DFT results

Crystal	Space group	Case	experimental value	Functional	Remark	Result
delta-molybdenum mononitride	P63mc	+2.4% [0001] uniaxial strain	unstrained MoN (P63mc): band gap = 0 eV (a metal, no gap)	DFT (PBE)	-	calculated E_gap 0.00 eV
SrCaTa2O6	Amm2	lattice parameters set to SrCaRu2O6 values	-	DFT (PBEsol)	-	electronic DOS in a window of about ±0.2 eV centered on the Fermi energy 0.245 states/eV per atom
Bi2Se	P-3m1	-	-	PW91	doubtful	electronic DOS in a window of about ±0.4 eV centered on the Fermi energy 0.434 states/eV per atom
2H-aluminium nitride	-	-	-	DFT (r2SCAN)	-	direction-averaged hole mass m_h (harmonic mean) 0.683 m_e
GaAl7P8	Pm	-1% [010] uniaxial strain	-	DFT (r2SCAN)	-	average volume per atom 20.4 Å³/atom
cubic perovskite PbMoO3	Pm-3m	under an applied pressure of 2 GPa	-	DFT (PBEsol)	-	average volume per atom 12.4 Å³/atom
orthorhombic tridymite (silicon(IV) oxide)	C2221	-	volume = 15.08 Å³/atom (diffraction)	PBEsol+D3	-	average volume per atom 13.3 Å³/atom
WMoSe4	-	sheet	-	WC	-	ionization potential (IP) 5.25 eV
MnFeCoNi5	Pmm2	(001) biaxial strain, ε = +3.6%	-	WC	-	calculated E_gap 0.00 eV
Zr6MnTe2	P-62m	-1.5% biaxial strain in the (10-10) plane	-	DFT (PBE)	-	calculated E_gap 0.00 eV
Mg4ZnSe5	C2/m	-	-	DFT (PBEsol)	-	electron band mass 0.27 m_e
MgZn3O4	P3m1	-	-	rigid-ion Morse (force field)	-	average volume per atom 11.7 Å³/atom